Calculated properties

crystal & space group & case & theory & result & experimental value \\
\hline
rock-salt VN & Fm-3m & - & DFT-PBEsol & Voigt-Reuss-Hill Poisson ratio ν$_{VRH}$ 0.280; longitudinal sound speed in the polycrystalline material 9.555 km s⁻¹; aggregate shear-wave velocity V$_S$ 5.280 km s⁻¹; θ$_D$^el 859.4 K & Debye temperature = 527 K (NaCl type, 298 K, diffraction, X-ray Debye-Waller factors); VN (Fm-3m): Poisson's ratio = 0.256 (film, VRH average of measured elastic constants) \\
KLaHf$_2$O$_6$ & No. 225 & - & DFT-PBE & Voigt-Reuss-Hill Poisson ratio ν$_{VRH}$ 0.261; longitudinal sound speed in the polycrystalline material 6.318 km s⁻¹; aggregate shear-wave velocity V$_S$ 3.591 km s⁻¹; θ$_D$^el 492.3 K & - \\
simple cubic Sb & - & - & RPBE+D3 & Voigt-Reuss-Hill Poisson ratio ν$_{VRH}$ 0.314 & Sb (α-As type, R-3m): Poisson's ratio = 0.25 \\
Mo3TlN & #221 & lattice parameters set to Ti3TlN values & DFT-PBE & Voigt-Reuss-Hill Poisson ratio ν$_{VRH}$ 0.278; longitudinal sound speed in the polycrystalline material 5.751 km s⁻¹; aggregate shear-wave velocity V$_S$ 3.191 km s⁻¹; θ$_D$^el 429.7 K & - \\
cubic Cs$_2$SnBr$_6$ & - & - & DFT-PBEsol & Voigt-Reuss-Hill Poisson ratio ν$_{VRH}$ 0.266; longitudinal sound speed in the polycrystalline material 2.057 km s⁻¹; aggregate shear-wave velocity V$_S$ 1.162 km s⁻¹; θ$_D$^el 117.6 K & - \\
TiO$_2$ & No. 225 & at the lattice parameters of HfO$_2$ & DFT-PBEsol & Voigt-Reuss-Hill Poisson ratio ν$_{VRH}$ 0.346 & unstrained TiO2 (rutile, P42/mnm): Poisson's ratio = 0.278 (single crystal, 298 K, Hill average from single-crystal constants, ultrasonic pulse) \\
rock-salt NaCl & Fm-3m & - & revPBE & Voigt-Reuss-Hill Poisson ratio ν$_{VRH}$ 0.239; longitudinal sound speed in the polycrystalline material 4.316 km s⁻¹; aggregate shear-wave velocity V$_S$ 2.527 km s⁻¹; θ$_D$^el 286.5 K & Poisson's ratio = 0.255 (isotropic average of measured elastic constants), longitudinal speed of sound = 4.5 km/s (halite), transverse speed of sound = 2.605 km/s (rock salt, 295 K, Hill average of measured single-crystal constants, ultrasonic pulse), Debye temperature = 308 K (calorimetric, from low-temperature specific heat) \\
LiBr & Fm-3m & on the lattice of LiCl & DFT-PBEsol & Voigt-Reuss-Hill Poisson ratio ν$_{VRH}$ 0.264; longitudinal sound speed in the polycrystalline material 5.032 km s⁻¹; aggregate shear-wave velocity V$_S$ 2.849 km s⁻¹; θ$_D$^el 372.7 K & unstrained LiBr (NaCl structure, Fm-3m): Poisson's ratio = 0.255 (polycrystal, 298 K, Voigt-Reuss-Hill average of single-crystal constants, from single-crystal elastic constants), transverse speed of sound = 2.072 km/s (polycrystal, derived from elastic constants and density, VRH average); unstrained LiBr (NaCl type, Fm-3m): Debye temperature = 267 K (298 K, diffraction, X-ray Debye-Waller factors); unstrained LiBr (rock salt, Fm-3m): longitudinal speed of sound = 3.624 km/s (295 K, Hill average of single-crystal elastic constants, ultrasonic pulse) \\
YB$_6$ & No. 221 & - & DFT-PBE & Voigt-Reuss-Hill Poisson ratio ν$_{VRH}$ 0.292; longitudinal sound speed in the polycrystalline material 8.748 km s⁻¹; aggregate shear-wave velocity V$_S$ 4.738 km s⁻¹; θ$_D$^el 734.9 K & Debye temperature = 570 K (diffraction, x-ray) \\
rock-salt YSb & Fm-3m & on the lattice of YBi & DFT-PBE & Voigt-Reuss-Hill Poisson ratio ν$_{VRH}$ 0.230; longitudinal sound speed in the polycrystalline material 4.046 km s⁻¹; aggregate shear-wave velocity V$_S$ 2.397 km s⁻¹; θ$_D$^el 249.8 K & - \\
antiperovskite Ca3NBi & Pm-3m & - & DFT (LDA) & Voigt-Reuss-Hill Poisson ratio ν$_{VRH}$ 0.173; longitudinal sound speed in the polycrystalline material 5.162 km s⁻¹; aggregate shear-wave velocity V$_S$ 3.247 km s⁻¹; θ$_D$^el 379.9 K & - \\
BaSe & No. 225 & at the lattice parameters of BaS & DFT-r2SCAN & Voigt-Reuss-Hill Poisson ratio ν$_{VRH}$ 0.302; longitudinal sound speed in the polycrystalline material 4.213 km s⁻¹; aggregate shear-wave velocity V$_S$ 2.245 km s⁻¹; θ$_D$^el 231.5 K & - \\
cubic SrHfO$_3$ & No. 221 & - & DFT-PBE & Voigt-Reuss-Hill Poisson ratio ν$_{VRH}$ 0.248; longitudinal sound speed in the polycrystalline material 6.360 km s⁻¹; aggregate shear-wave velocity V$_S$ 3.680 km s⁻¹; θ$_D$^el 500.4 K & SrHfO3 (orthorhombic perovskite, Pnma): longitudinal speed of sound = 6118 m/s (ceramic, 298 K, 91% dense, ultrasonic pulse-echo), transverse speed of sound = 3531 m/s, or 3.531 km/s (ceramic, 298 K, 91% dense, ultrasonic pulse-echo), Debye temperature = 490 K (ceramic, from elastic constants, 91% dense, ultrasonic pulse-echo) \\
diamond cubic Si & Fd-3m & - & DFT-PBEsol & Voigt-Reuss-Hill Poisson ratio ν$_{VRH}$ 0.230; hardness (Vickers, empirical estimate) 9.302 GPa; longitudinal sound speed in the polycrystalline material 8.701 km s⁻¹; aggregate shear-wave velocity V$_S$ 5.150 km s⁻¹; θ$_D$^el 624.9 K & Poisson's ratio = 0.279, Knoop hardness = 1150 kgf/mm² (cubic, 298 K), longitudinal speed of sound = 8.4 km/s (298 K), transverse speed of sound = 5.344 km/s (cubic, 0 K), Debye temperature = 645 K (diamond, 300 K) \\
B1 PbS & - & initially in the B1 phase & DFT-PBEsol & Voigt-Reuss-Hill Poisson ratio ν$_{VRH}$ 0.268; longitudinal sound speed in the polycrystalline material 3.683 km s⁻¹; aggregate shear-wave velocity V$_S$ 2.075 km s⁻¹; θ$_D$^el 232.8 K & Poisson's ratio = 0.28 (galena, isotropic mean value for mineral), longitudinal speed of sound = 3.65 km/s (from the elastic moduli and density), transverse speed of sound = 2.049 km/s (295 K, Voigt-Reuss-Hill average of measured elastic constants), Debye temperature = 225 K (cubic NaCl, calorimetric, three-dimensional Debye fit, 50 K to room temperature) \\
Ir$_3$In & No. 221 & - & DFT-PBEsol & Voigt-Reuss-Hill Poisson ratio ν$_{VRH}$ 0.345; longitudinal sound speed in the polycrystalline material 4.657 km s⁻¹; aggregate shear-wave velocity V$_S$ 2.262 km s⁻¹; θ$_D$^el 305.4 K & - \\
cubic perovskite KNbO$_3$ & - & - & DFT-PBE & Voigt-Reuss-Hill Poisson ratio ν$_{VRH}$ 0.232; longitudinal sound speed in the polycrystalline material 8.453 km s⁻¹; aggregate shear-wave velocity V$_S$ 4.991 km s⁻¹; θ$_D$^el 699.4 K & - \\
rock salt InN & - & - & DFT (LDA) & Voigt-Reuss-Hill Poisson ratio ν$_{VRH}$ 0.261; longitudinal sound speed in the polycrystalline material 6.245 km s⁻¹; aggregate shear-wave velocity V$_S$ 3.550 km s⁻¹; θ$_D$^el 510.7 K & InN (P63mc): Debye temperature = 660 K (298 K) \\
pyrochlore Lu$_2$Zr$_2$O$_7$ & No. 227 & - & DFT-PBEsol & Voigt-Reuss-Hill Poisson ratio ν$_{VRH}$ 0.277; longitudinal sound speed in the polycrystalline material 6.281 km s⁻¹; aggregate shear-wave velocity V$_S$ 3.489 km s⁻¹; θ$_D$^el 499.7 K & - \\
InAlO$_3$ & No. 221 & - & DFT-PBEsol & Voigt-Reuss-Hill Poisson ratio ν$_{VRH}$ 0.302; longitudinal sound speed in the polycrystalline material 7.050 km s⁻¹; aggregate shear-wave velocity V$_S$ 3.757 km s⁻¹; θ$_D$^el 581.0 K & - \\
Cu3Au-type Au$_3$Pd & - & - & DFT-r2SCAN & Voigt-Reuss-Hill Poisson ratio ν$_{VRH}$ 0.425; longitudinal sound speed in the polycrystalline material 3.378 km s⁻¹; aggregate shear-wave velocity V$_S$ 1.217 km s⁻¹; θ$_D$^el 159.7 K & - \\
antifluorite Mg$_2$Ge & - & - & optB88-vdW & Voigt-Reuss-Hill Poisson ratio ν$_{VRH}$ 0.164; longitudinal sound speed in the polycrystalline material 6.010 km s⁻¹; aggregate shear-wave velocity V$_S$ 3.810 km s⁻¹; θ$_D$^el 444.7 K & Debye temperature = 363 K (300 K) \\
LiBF4 & P-43m & - & DFT-PBE & Voigt-Reuss-Hill Poisson ratio ν$_{VRH}$ 0.312; longitudinal sound speed in the polycrystalline material 4.911 km s⁻¹; aggregate shear-wave velocity V$_S$ 2.566 km s⁻¹; θ$_D$^el 391.9 K & - \\
Ba$_3$GeSe$_4$ & No. 221 & - & revPBE & Voigt-Reuss-Hill Poisson ratio ν$_{VRH}$ 0.259; longitudinal sound speed in the polycrystalline material 3.600 km s⁻¹; aggregate shear-wave velocity V$_S$ 2.054 km s⁻¹; θ$_D$^el 206.7 K & - \\